Calculated properties

We ran DFT-r2SCAN on tetragonal Sn₇CrBa₂₄O₄₀ [I4̄] and found that its mean atomic volume is 19.0 Å³/atom.

When monoclinic Sn₄LiTe₅ [C2/m] is calculated with r2SCAN+rVV10, the mean atomic volume is 29.9 Å³/atom.

When tetragonal AuZr₂Sb₄ [P4̄m2] (without spin polarization) is calculated with r2SCAN+rVV10, the mean atomic volume is 23.9 Å³/atom.

As measured, TiGe2 (Fddd) has a volume of 15.97 Å³/atom (diffraction). When hexagonal TiGe₂ [P6₂22] is calculated with DFT-r2SCAN, the mean atomic volume is 15.8 Å³/atom.

We ran r2SCANh on tetragonal Zn₁₂Mg₃SrSe₁₆ [I4̄m2] and found that its mean atomic volume is 24.3 Å³/atom.

When monoclinic RhIn₇Cu₈Se₈S₈ [C2] is calculated with r2SCANh, the mean atomic volume is 22.3 Å³/atom.

When trigonal Zr₂UN₃ [P3̄m1] is calculated with DFT-r2SCAN, the mean atomic volume is 12.9 Å³/atom.

When triclinic Sc₇La₈SbO₂₄ [P1] (without spin polarization) is calculated with DFT-HSE06, the mean atomic volume is 13.6 Å³/atom.

When GdMn2Ge2 [I4/mmm] is calculated with DFT-r2SCAN, the mean atomic volume is 18.4 Å³/atom.

When triclinic OsCd₁₆Hg₁₅O₁₆Se₁₆ [P1] is calculated with DFT-r2SCAN, the mean atomic volume is 21.5 Å³/atom.

Experiment gives Ga3CuLa (I4mm) a volume of 19.17 Å³/atom (293 K, diffraction). We ran DFT-r2SCAN on tetragonal Ga₃CuLa [I4mm] and found that its mean atomic volume is 19.1 Å³/atom.

We ran DFT-r2SCAN on tetragonal Ag₈Y [I4/mmm] and found that its mean atomic volume is 18.6 Å³/atom.

When orthorhombic ordered MgSn₀.₅Ge₀.₅N₂ [Pmn2₁] is calculated with DFT-r2SCAN, the mean atomic volume is 12.7 Å³/atom.

When monoclinic Th₅As₄Te [C2/m] is calculated with DFT-r2SCAN, the mean atomic volume is 28.0 Å³/atom.

When orthorhombic Zn₃Au₄Ca₂ [Cmce] is calculated with DFT-r2SCAN, the mean atomic volume is 19.3 Å³/atom.

When monoclinic RuNi₂ [C2/m] is calculated with DFT-r2SCAN, the mean atomic volume is 11.6 Å³/atom.

When LaCdPO [R-3m] is calculated with DFT-HSE06, the mean atomic volume is 20.3 Å³/atom.

When trigonal In₂Mg₂Te₅ [P3̄m1] is calculated with r2SCAN+rVV10, the mean atomic volume is 32.3 Å³/atom.

We ran r2SCAN+D4 on rhombohedral GeSb₂Se₄ [R3̄m] and found that its mean atomic volume is 25.8 Å³/atom.

We ran HSE06+D3 on tetragonal ordered CuIn₀.₅Al₀.₅S₂ [I4̄] and found that its mean atomic volume is 19.3 Å³/atom.

When monoclinic RbC₄O₃N₂H₄I [P2₁/c] is calculated with DFT-r2SCAN, the mean atomic volume is 15.0 Å³/atom.

When monoclinic TiZr₂GeO₈ [P2] is calculated with DFT-r2SCAN, the mean atomic volume is 11.1 Å³/atom.

Measurements on AlCo2Gd2 (Immm) find a volume of 19.27 Å³/atom (diffraction). When orthorhombic AlCo₂Gd₂ [Immm] is calculated with DFT-r2SCAN, the mean atomic volume is 19.2 Å³/atom.

In the lab, InFeO3 (P63/mmc) shows a volume of 11.67 Å³/atom (296 K, diffraction). When hexagonal InFeO₃ [P6₃/mmc] is calculated with HSEsol, the mean atomic volume is 11.4 Å³/atom.